DFT results

GaBS3 (space group Cc); hybrid DFT (HSE06); calculated Eg (direct): 3.37 eV
praseodymium monophosphide (space group Fm-3m); DFT-PBE; bulk modulus: 76 GPa; vs experimental value: bulk modulus 74 GPa (powder, high-pressure synchrotron X-ray diffraction)
Ti2O3Cl2 (space group I213); DFT (r2SCAN); total (electronic + ionic) dielectric constant: 4.6
PdSeS (space group Cc); hybrid DFT (HSE06); calculated energy band gap: 1.75 eV; vs experimental value: PdSeS (PdS2 type): band gap 0.65 eV
Na2SrCdSb2 (space group Pmc21); hybrid DFT (HSE06); calculated energy band gap: 0.77 eV
RbCo2O4 (space group Cc); r²SCAN+U; heat of formation: -1.18 eV atom⁻¹
BaPtSi (space group P-6m2); DFT-PBE; magnetization M: 0.00 μB per atom
Cu3Au-type NiPt3; DFT (r2SCAN); largest atom-resolved magnetic moment: 1.08 μ_B; saturation magnetization: 0.00 T; magnitude of the spin polarization at the Fermi level: 0.0 %; energy change from FM to the most stable non-FM ordering: -24 meV per magnetic atom
TiBe4Zn (space group Cmmm); DFT (r2SCAN); volumetric mass density: 3.98 g/cc; E_compound − E_competing phases: 68 meV/atom; cohesive energy: 3.72 eV atom⁻¹; density of states at the Fermi level: 0.33 per eV per atom
barium metasilicate (space group I-4); DFT (r2SCAN); heat of formation: -3.11 eV atom⁻¹; vs experimental value: BaSiO3 (amorphous): formation enthalpy -376 kcal/mol (298 K, glassy)
TaFeB (space group P-62m); DFT-PBE; shear modulus G: 172.2 GPa; E: 426 GPa
CaTa2NbO6 (space group Immm); DFT (r2SCAN); magnetization M: 0.00 μB per atom
K4Ta3NbO12 (space group R-3m), compare: mixture; DFT (LDA); DFT-LDA atomic volume: 14.32 Å³/atom; LDA formation energy: -2.915 eV atom⁻¹
Na2Fe5O8 (space group P2/m); DFT (r2SCAN) (remark: the magnetic order is undecided); magnetization M: 0.00 μB per atom
thallium tetrafluoroaluminate (space group Cmcm); DFT (r2SCAN); volume per atom: 14.8 Å³/atom; vs experimental value: TlAlF4 (P4/mmm): volume 14.36 Å³/atom (diffraction)
KBaMoF6 (space group Cmcm); DFT-PBE; magnetization M: 0.00 μB per atom
HTB-FeF3 (space group Cmcm); r²SCAN+U; calculated Eg (direct): 3.76 eV
CeInPaO6 (space group Cmcm); r²SCAN+U; magnetization M: 0.00 μB per atom
Ag2SrGeS4 (space group Pmn21); DFT (r2SCAN); magnetization M: 0.00 μB per atom
C3H4O2Se (space group P-1); r²SCAN+rVV10; volume per atom: 11.2 Å³/atom
rock-salt RbF (space group Fm-3m); hybrid DFT (HSE06); calculated energy band gap: 7.64 eV; vs experimental value: band gap 10.35 eV (NaCl structure)
Li3Mn2NiP3 (space group P4/nmm); DFT (r2SCAN); volumetric mass density: 3.42 g/cc; E_compound − E_competing phases: 35 meV/atom; cohesive energy: 3.60 eV atom⁻¹; density of states at the Fermi level: 0.15 per eV per atom
triberyllium diphosphide (space group I-42d); hybrid DFT (HSE06); calculated energy band gap: 1.40 eV
LiSnP (space group P63mc); rev-vdW-DF2; volume per atom: 21.9 Å³/atom